First-principles data

Task: estimate the MACE-MPA-0 (machine-learned potential) result for Ti2NbVN4 [C2/m] (+0.8% biaxial strain in the (100) plane).
Answer: cell volume per atom 10 Å³/atom

Task: estimate the Tersoff (force field) result for wurtzite SiGe.
Answer: shear modulus (VRH average) 56.95 GPa, polycrystalline Young's modulus (Hill) 140.1 GPa and total energy per atom referenced to the zinc-blende (B3) structure 0.00 meV atom⁻¹

Task: estimate the DFT (PBE) result for CsMn2P2 [I4/mmm] (-0.75% biaxial strain in the (110) plane).
Answer: density of states N(E) averaged over approximately E$_{F}$ ± 0.2 eV 0.652 states/eV per atom, spin polarisation of the electronic states near the Fermi level -67.57 %, largest single-site spin moment (m$_{max}$) 1.874 Bohr magnetons, strain energy E$_{s}$ 1.001 meV atom⁻¹ and avg. in-plane stress (+ = tension) -0.916 GPa
As measured, CsMn2P2 (I4/mmm) has an ordered moment of 2.94 μB (for Mn, at 3.5 K, by neutron diffraction, on a powder).

Task: estimate the PBEsol0 result for WZ AlAs.
Answer: calculated lowest direct bandgap 3.039 eV
Experiment gives AlAs (F-43m) a smallest direct gap of 3.13 eV (Γ point).

Task: estimate the SCAN result for orthorhombic-I HfO2 [Pbca] (remark: doubtful: it includes the strain energy of another functional's geometry).
Answer: E − E(Pca21) -11.29 meV atom⁻¹

Task: estimate the DFT (PBEsol) result for CdS [P6$_{3}$mc, #186] (keeping the CdSe lattice).
Answer: lowest optical phonon frequency at Γ (imaginary shown as negative) 50.35 1/cm

Q: What does SevenNet-l3i5 (machine-learned potential) give for In$_{2}$Ga$_{3}$P$_{5}$ [R3m, #160]?
A: The cell volume per atom is 23 Å³/atom.

Task: estimate the r2SCAN+D3(BJ) result for rhombohedral CsGeBr$_{3}$ [R3m, #160] (+1.5% shear, axes [0001] and [11$\bar{2}$0]).
Answer: hole effective mass (harmonic mean over directions) 0.065 m_0